Simulation summary

## cubic silver(I) oxide (Pn-3m, cubic)
RPBE results
volume: 19.8 Å^3/atom
measured: volume = 17.98 Å³/atom (diffraction)

## Pd2CoFe9 (P4/mmm, tetragonal), biaxial ε∥ = +0.75%, (001) plane
PET-OMat-S (machine-learned potential) results
energy difference ΔE with respect to the unstrained lattice: 0.389 meV/atom
average in-plane stress (σxx + σyy)/2 (tensile > 0): 0.664 GPa

## Pd3CoSi4 (P4mm, tetragonal)
SevenNet-l3i5 (machine-learned potential) results
volume: 13.8 Å^3/atom

## orthorhombic Ag2SO4 (Fddd), -3% biaxial strain in the (100) plane, other dimensions held
HSE06@PBE results
theoretical bandgap energy: 3.04 eV
measured: Ag2SO4 (Fddd): optical gap = 3.86 eV (at room temperature, by diffuse reflectance, on a polycrystalline sample)

## SbSi2TaO8 (I-4m2, tetragonal)
HSE06@PBE results
theoretical bandgap energy: 2.30 eV

## ordered In0.75Al0.25N (Pm, monoclinic), +1.5% biaxial (100) strain at constant perpendicular cell length
PBEsol results
harmonic mean of the directional hole effective masses: 0.139 mₑ
energy difference ΔE with respect to the unstrained lattice: 6.225 meV/atom
average in-plane stress (σxx + σyy)/2 (tensile > 0): 4.975 GPa

## Pb3Si3C4Ge2 (P3m1), at 20 GPa
LAK results
DOS within ~0.4 eV of EF: 0.147 states/eV per atom

## TiTaHf2Si4 (Pm, monoclinic)
SevenNet-0 (machine-learned potential) results
volume: 16.2 Å^3/atom

## SnSi7 (Pm)
PBEsol results
bulk modulus: 83 GPa

## Mo3W4 (Fmm2, orthorhombic)
PET-MAD-S 1.6 (machine-learned potential) results
remark: without LO-TO splitting
highest-frequency Γ mode without LO–TO splitting: 213 1/cm

## Cu4S2SeTe (P3m1, trigonal)
PET-MAD-S 1.6 (machine-learned potential) results
E_f: -0.21 eV/atom

## Al4Co3 (C2/m, monoclinic)
PBEsol results
E_f: -0.24 eV/atom

## Hg4S2SeTe (P3m1, trigonal)
PBE results
remark: doubtful
stiffness matrix element C44: 10.35 GPa
VRH Poisson's ratio: 0.378
polycrystalline P-wave velocity: 2.791 km s⁻¹
polycrystalline shear wave velocity: 1.238 km s⁻¹
elastic Debye temperature θD: 133.0 K

## Pd5CdSe (P4/mmm)
PBEsol results
DOS within ~0.2 eV of EF: 0.275 states/eV per atom

## IrNa4O4 (I4/m, tetragonal), uniaxially strained by -1.2% along [110]
PBE results
c-axis length: 4.783 Å
density: 4.642 g/cm^3
average nearest-neighbor distance: 2.099 Å
minimum first-shell coordination distance d_min of Ir: 1.936 Å
d_max from Ir to its first coordination shell: 1.937 Å
mean lateral strain ε_lat: 0.205 %
measured: unstrained IrNa4O4 (tetragonal, I4/m): a = 7.184, c = 4.725 Å (300 K, powder XRD)

## ordered Hf0.25Zr0.75O2 (R-3m, rhombohedral)
PBE results
E_f: -3.41 eV/atom

## chalcopyrite copper gallium selenide, biaxial ε∥ = +1%, (001) plane
PBE results
frequency of the lowest Γ-point optical mode (negative values denote imaginary frequencies): 62.27 1/cm

## SnCr3O8 (C2/m, monoclinic), biaxial ε∥ = +0.75%, (001) plane
LDA results
remark: doubtful: the average over energy may be far from the value at the Fermi level itself, and can even change the other way
spin polarisation near the Fermi level: 87.22 %

## Pb2SiGe3 (P3m1)
PET-OMat-S (machine-learned potential) results
volume: 29.3 Å^3/atom

## Ge2SSe3 (C2), +1% biaxial strain in the (100) plane
HSE06@PBE results
theoretical bandgap energy: 2.64 eV

## ordered OsSe1.5Te0.5 (P3m1, trigonal)
LDA results
volume: 21.1 Å^3/atom

## cesium peroxide (Immm, orthorhombic)
PBE results
remark: without LO-TO splitting
highest-frequency Γ mode without LO–TO splitting: 789 1/cm
measured: highest zone-centre phonon = 742 cm⁻¹ (by Raman scattering)

## gray arsenic (R-3m, rhombohedral), uniaxially strained by +2.4% along [1-100]
PBE+D3(BJ) results
remark: without LO-TO splitting
highest-frequency Γ mode without LO–TO splitting: 235 1/cm
measured: unstrained As (R-3m): highest zone-centre phonon = 257 cm⁻¹ (A1g mode, crystalline arsenic, Raman)

## ordered Al3Si0.5Ge0.5 (P-6m2, hexagonal)
PBE results
volume: 16.7 Å^3/atom